Cs3K2CuSb2 (space group R-3m) | r²SCAN+rVV10 | distance to the next valence band 0.00 eV
Li6FeN4 (space group #137) | r²SCAN | distance to the next valence band of its spin 0.45 eV
Sc2Rh5GaB2 (space group #127) | r²SCAN | volume 13 Å³/atom; vs measured: volume 13.06 Å³/atom (diffraction)
BaCu2F6 (space group #12) | r²SCAN+U | calculated band gap 3.0 eV